O₂Ta (I4₁/a), vanadium substitutional on Ta, 1 out of 8 by r²SCAN → unit-cell edge length a 9.650 angstrom, unit cell dimension c 5.993 angstrom, average bond length at the dopant site (6 nearest neighbors) 2.106 angstrom, per-atom volume change ΔV/V_0 -0.234 %
SrCuAs (P63/mmc), Sn substituting for As, 6.25% Sn by r²SCAN → unit-cell edge length a 4.256 angstrom, unit cell dimension c 8.642 angstrom, average bond length at the dopant site (3 nearest neighbors) 2.559 angstrom, per-atom volume change ΔV/V_0 1.293 %
Br₆PoRb₂ (Fm3̄m), In substitutional on Po, 1 out of 4 by r²SCAN → unit-cell edge length a 10.89 angstrom, average bond length at the dopant site (6 nearest neighbors) 2.682 angstrom, per-atom volume change ΔV/V_0 -1.977 %
Heusler AlCu₂Ti, Ru substitutional on Ti, 1 out of 8 by r²SCAN → unit-cell edge length a 5.967 angstrom, average bond length at the dopant site (8 nearest neighbors) 2.644 angstrom, per-atom volume change ΔV/V_0 -0.678 %
Li₂N₅Ta₃ (C2/m), Nb substitutional on Ta (site 2 of 3), doped with 8.33% niobium by r²SCAN → unit-cell edge length a 9.825 angstrom, cell length b 4.199 angstrom, unit cell dimension c 9.640 angstrom, average bond length at the dopant site (6 nearest neighbors) 2.187 angstrom, per-atom volume change ΔV/V_0 0.230 %
Co₂Hf₂Ir, (100)-oriented film, ca. 10 Å thick, in the ordered crystal's own setting by GGA-PBEsol → unit-cell edge length a 3.393 angstrom, cell length b 6.605 angstrom, mean nearest-neighbour (NN) spacing 2.419 angstrom, geometric thickness (center to center of the outermost atoms) 8.502 angstrom
Bi₂Mn₂Ra (I4/mmm) by GGA-PBEsol → unit-cell edge length a 4.434 angstrom, unit cell dimension c 14.45 angstrom
BaCaGeS₄ (P2₁/m), Br substitutional on S (site 1 of 3), 1 out of 16 by HSE → unit-cell edge length a 6.737 angstrom, cell length b 6.789 angstrom, unit cell dimension c 8.483 angstrom, average distance from the dopant site to its nearest neighbor 2.968 angstrom, per-atom volume change ΔV/V_0 1.716 %
BaNiO3 (P63mc), Co substituting for Ni, 1 in 6 by GGA-PBEsol → unit-cell edge length a 5.581 angstrom, unit cell dimension c 4.787 angstrom, average bond length at the dopant site (6 nearest neighbors) 1.868 angstrom, per-atom volume change ΔV/V_0 -0.309 %
AuNi₅Sn₂ (Ama2) by r²SCAN → unit-cell edge length a 8.686 angstrom, cell length b 5.316 angstrom, unit cell dimension c 9.416 angstrom
wurtzite-stannite Cu₂GeS₄Zn (Pmn2₁), B substitutional on Ge, 1 out of 4 by r²SCAN → unit-cell edge length a 7.297 angstrom, cell length b 6.424 angstrom, unit cell dimension c 6.117 angstrom, average bond length at the dopant site (4 nearest neighbors) 1.962 angstrom, per-atom volume change ΔV/V_0 -3.295 %
BaMnP₂Ru (I4̄m2) by GGA-PBEsol → unit-cell edge length a 3.892 angstrom, unit cell dimension c 12.38 angstrom, mass density 6.295 g cm⁻³, mean nearest-neighbour (NN) spacing 2.497 angstrom, closest atom–atom distance 2.286 angstrom
TaZn₂ (P6₃/mmc), Li substitutional on Zn (6-fold site), 1 out of 24 by r²SCAN → unit-cell edge length a 5.014 angstrom, unit cell dimension c 8.011 angstrom, average bond length at the dopant site (6 nearest neighbors) 2.451 angstrom, per-atom volume change ΔV/V_0 -0.082 %
CdHgS₃Zn (C2) by r²SCAN → unit-cell edge length a 19.60 angstrom, cell length b 4.124 angstrom, unit cell dimension c 6.571 angstrom, mass density 6.247 g cm⁻³, mean nearest-neighbour (NN) spacing 2.416 angstrom, angle β between the conventional lattice vectors a and c 108.2 degrees
Ba₆PtSb₂ (P31m), Ge substitutional on Sb, 1 out of 6 by r²SCAN → unit-cell edge length a 9.055 angstrom, unit cell dimension c 4.996 angstrom, average bond length at the dopant site (9 nearest neighbors) 3.549 angstrom, per-atom volume change ΔV/V_0 -1.299 %
Ag₂HgSe₂SiTe₂ (C2), Au substitutional on Hg, 1 out of 4 by r²SCAN → unit-cell edge length a 13.57 angstrom, cell length b 6.058 angstrom, unit cell dimension c 6.054 angstrom, average bond length at the dopant site (4 nearest neighbors) 2.726 angstrom, per-atom volume change ΔV/V_0 -1.079 %
HgInCl (I4/mmm) by r²SCAN+rVV10 → unit-cell edge length a 4.323 angstrom, unit cell dimension c 17.66 angstrom
Mg3WPt12 (P4/mmm) by r²SCAN → unit-cell edge length a 3.930 angstrom, unit cell dimension c 15.73 angstrom
GaInN₆Sc₄ (Pm), C substitutional on N (next to 1 In and 5 Sc), 1 out of 12 by r²SCAN → unit-cell edge length a 5.513 angstrom, cell length b 3.178 angstrom, unit cell dimension c 7.817 angstrom, average bond length at the dopant site (6 nearest neighbors) 2.276 angstrom, per-atom volume change ΔV/V_0 1.085 %
AlGa₂InSb₄ (I4̄), B substitutional on Al, 1 out of 4 by r²SCAN → unit-cell edge length a 6.205 angstrom, unit cell dimension c 12.35 angstrom, average bond length at the dopant site (4 nearest neighbors) 2.386 angstrom, per-atom volume change ΔV/V_0 -2.667 %
AgCu₂GaS₄ (I4̄2m), P substitutional on S, 1 out of 16 by r²SCAN → unit-cell edge length a 5.437 angstrom, unit cell dimension c 10.41 angstrom, average bond length at the dopant site (4 nearest neighbors) 2.308 angstrom, per-atom volume change ΔV/V_0 -0.035 %
At₃La, Se substitutional on At (2-fold site) in a sheet, 1 out of 24 by r²SCAN → unit-cell edge length a 4.505 angstrom, cell length b 10.40 angstrom, geometric thickness (center to center of the outermost atoms) 5.059 angstrom, average bond length at the dopant site (2 nearest neighbors) 2.838 angstrom, relative change in area per atom -0.995 %
AlB₂N₃, nanosheet by HSE → unit-cell edge length a 4.667 angstrom, geometric thickness (center to center of the outermost atoms) 0.000 angstrom
NiO (R3̄m), Rh substitutional on Ni, 1 out of 14 by GGA-PBEsol → unit-cell edge length a 2.941 angstrom, unit cell dimension c 7.112 angstrom, average bond length at the dopant site (6 nearest neighbors) 2.092 angstrom, per-atom volume change ΔV/V_0 1.615 %
Al₃CuGe₂Mg₃ (P31m) by r²SCAN → unit-cell edge length a 6.678 angstrom, unit cell dimension c 4.018 angstrom
N₄Sc₄Zr (I4/m) by r²SCAN → unit-cell edge length a 7.195 angstrom, unit cell dimension c 4.498 angstrom
Al₄Cu₄Mo₃ (Cm) by r²SCAN → unit-cell edge length a 9.073 angstrom, cell length b 3.628 angstrom, unit cell dimension c 9.691 angstrom
Fe₂Si₂Th (I4/mmm) by GGA-PBEsol → unit-cell edge length a 4.001 angstrom, unit cell dimension c 9.514 angstrom; vs measured: a = 4.038, c = 9.82 Å (diffraction)
CuPt₂Ti (P4/mmm) by r²SCAN → unit-cell edge length a 3.242 angstrom, unit cell dimension c 5.510 angstrom, mass density 14.38 g cm⁻³, mean nearest-neighbour (NN) spacing 2.668 angstrom, closest atom–atom distance 2.662 angstrom
PbReF6 (R-3) by r²SCAN → unit-cell edge length a 5.396 angstrom, unit cell dimension c 15.82 angstrom
Br₂Cl₄Cs₂Mo (I4/mmm), Ba substitutional on Cs, 1 out of 8 by r²SCAN → unit-cell edge length a 7.369 angstrom, unit cell dimension c 10.60 angstrom, average bond length at the dopant site (12 nearest neighbors) 3.546 angstrom, per-atom volume change ΔV/V_0 -2.880 %
Mo₂S₃Se₅V₂ (P3m1), Fe substitutional on vanadium (next to 6 Se), 1 out of 6 by r²SCAN+D3(BJ) (remark: doubtful) → unit-cell edge length a 3.250 angstrom, unit cell dimension c 25.13 angstrom, average bond length at the dopant site (6 nearest neighbors) 2.413 angstrom, per-atom volume change ΔV/V_0 -0.824 %